We ran GGA-PBEsol on rhombohedral MgCdSTe (R3m, rhombohedral) (remark: without LO-TO splitting) and found that its highest zone-center phonon frequency is 276 cm⁻¹.
We ran optB88-vdW on monoclinic MgCdZnSe2S (C2, monoclinic) and found that its hole mass (harmonic mean over directions) is 0.349 m_e.
When tetragonal lead diselenide (I4/mcm, tetragonal) (-0.75% (001) biaxial strain) is calculated with GFN1-xTB (tight binding) (remark: without LO-TO splitting), the highest zone-center phonon frequency is 303 cm⁻¹.
We ran HSE on tetragonal Ga4AsP3 (I-42m, tetragonal) and found that its theoretical band gap is 2.08 eV. Measurements on GaP0.75As0.25 (alloy, F-43m) find a band gap of 2.12 eV (300 K, indirect, single-crystal epitaxial film, optical measurement).
We ran GGA-PBEsol on rhombohedral lithium hydride (R3m, rhombohedral) (-3% (0001) biaxial strain) (remark: without LO-TO splitting) and found that its highest zone-center phonon frequency is 1165 cm⁻¹. In the lab, unstrained LiH (Fm-3m) shows a highest zone-centre phonon of 590.4 cm⁻¹ (zone-centre TO phonon).
We ran SCAN on cubic tetranickel nitride (-1.2% (001) biaxial strain) (remark: doubtful: the cells may be in different spin or electronic states, so their differences needn't come from the stated change) and found that its density of states within about 0.2 eV of the Fermi level is 1.348 states/eV per atom, its spin polarisation near the Fermi level is -57.40 % and its largest spin moment on one atom is 0.831 μB.
When orthorhombic Al4P2AsSb (Pmm2, orthorhombic) is calculated with GFN1-xTB (tight binding) (remark: without LO-TO splitting), the highest zone-center phonon frequency is 409 cm⁻¹.
When Ba3Lu2O7 (I4/mmm) is calculated with r²SCAN, the density of states within about 0.4 eV of the Fermi level is 0.870 states/eV per atom.
We ran r²SCAN on cubic Ba6GeO8 (Fm-3m, cubic) and found that its hole mass (harmonic mean over directions) is 1.151 m_e.
When NaCd2InSe4 (I-42m) is calculated with PET-MAD-S 1.6 (machine-learned potential), the formation energy is -0.87 eV per atom.
We ran r²SCAN on tetragonal SrNiZnGe2 (I4mm, tetragonal) and found that its resistivity times mean free path, ρλ (along c) is 18.38 10⁻¹⁶ Ω m².
We ran r²SCAN on rhombohedral Ca2Y4SO7 (R3m, rhombohedral) and found that its lowest optical phonon at the zone centre (negative if imaginary) is 76.68 cm⁻¹, its mean electronic relative permittivity is 3.766, its long-wavelength refractive index (mean over directions) is 1.940 and its birefringence (extraordinary less ordinary index) is 0.021.